Crystal	Space group	Case	Theory	Calculated minimum direct band gap [eV]	measured
Y2ScInN4	P4mm	(110) surface, 4.7 Å film	SCAN	1.127	-
SiO2	I41/amd, tetragonal	(100) surface plane, 7.0 Å thick film	PBEsol	4.569	bulk SiO2 (P42/mnm): optical gap = 8.75 eV (single crystal, 290 K, optical absorption threshold)
Sb2S3	C2/m, monoclinic	isolated sheet, 1 layer thick	HSE06@PBE	1.966	bulk Sb2S3 (Pnma): smallest direct gap = 1.72 eV (single crystal, optical absorption)
MgZnO2	Cm	(010) surface, 4.9 Å film	PBE0@PBE	4.671	MgZnO2 (alloy, P63mc): band gap = 4.5 eV (film)
FeSi-type RuSi	P213	-	PBE	0.322	band gap = 0.26 eV (electrical transport)
SnGeBi4Te8	C2/m, monoclinic	-	HSE06@PBE	0.882	-
MgHgZn2S4	P3m1, trigonal	(11-20) surface plane, 3.9 Å thick film	HSE06@PBE	3.485	-
Zn3SSe2	Cmc21, orthorhombic	(100) surface plane, 11.7 Å thick film	HSE06@PBE	3.193	-
KLaTi2O6	I-42m	(100) surface, 8.3 Å film	PBE	2.266	-
diamond-cubic Ge	Fd-3m, cubic	(001) surface plane, 5.7-Å-thick slab passivated with hydrogen	revPBE+D3(BJ)	2.021	-
HfZrO4	-	(010) film, about 10 Å thick (on the ordered crystal's own axes)	rev-vdW-DF2	3.379	-
GaAl4PAs4	R3m, rhombohedral	(11-20) surface plane, 8.0 Å thick film	PBEsol0	2.795	-